| formula | space group | case | functional | remark | result | lab value |
|---|---|---|---|---|---|---|
| RuPSe | P2₁/c | at 12 GPa | r²SCAN | - | theoretical E_gap 0.4 eV | - |
| cubic RuSrO₃ | - | - | GGA-PBEsol | doubtful | cell volume per atom 12 Å^3/atom | RuSrO3 (Pnma): volume 12.08 Å³/atom (diffraction) |
| B1 AlN | - | - | PET-OMat-S+D3(BJ) (machine-learned potential) | - | cell volume per atom 8 Å^3/atom | AlN (P63mc): volume 10.43 Å³/atom (diffraction) |
| Li₄CaP₂ | R-3m | - | r²SCAN | - | me* 0.45 mₑ | - |
| TiNbGe | I4/mmm | - | r²SCAN+rVV10 | - | DOS within ~0.2 eV of EF 0.516 states/eV per atom | - |
| Ga4PAs2Sb | P-4m2 | - | PET-OMat-S (machine-learned potential) | - | Hill shear modulus 36.71 GPa; Young's modulus E in the Hill approximation 90.91 GPa; second-order elastic constant C11 112.8 GPa; second-order elastic constant C12 20.93 GPa; second-order elastic constant C13 40.55 GPa; second-order elastic constant C33 91.16 GPa | - |
| BeSe2 | C2/m | - | GGA-PBEsol | - | Be-site bond length averaged over the 6 nearest neighbours 2.416 Å | - |
| CdRb₂I₃Cl | Immm | on the lattice of Rb2MgI3Cl | DD-r²SCANH | - | theoretical direct gap Eg,dir 4.196 eV | - |